Simulation summary

compound	space group	method	remark	volume [Å³ per atom]	experiment
PrFe4P12	Im-3	r2SCANh	-	14	volume 14.03 Å³/atom (diffraction)
CdCsSe3Y	Cmcm	r2SCAN+rVV10	-	31	volume 30.91 Å³/atom (153 K, diffraction)
BBe4	P4/nmm	r2SCAN0	-	8	volume 8.00 Å³/atom (diffraction)
AgBiP2S6	P-1	DFT-LDA	-	21	volume 21.67 Å³/atom (293 K, diffraction)
NbF5	C2/m	BLYP	it relaxed far from the starting structure	73	volume 14.72 Å³/atom (diffraction)
Gd2O3	Ia-3	DFT-LDA	-	15	volume 15.70 Å³/atom (diffraction)
EuB6	Pm-3m	revPBE	-	10	volume 10.51 Å³/atom (diffraction)
HoPt3	Pm-3m	LAK	-	18	volume 16.71 Å³/atom (diffraction)
Rh	Fm-3m	vdW-DF-cx	-	14	volume 13.75 Å³/atom (diffraction)
cubic EuO3Ti	-	r2SCAN+rVV10	-	12	volume 11.91 Å³/atom (diffraction)
Ti2InC	P63/mmc	GGA-PBE	-	15	-
monoclinic CuF2	-	revPBE	-	14	volume 11.45 Å³/atom (diffraction)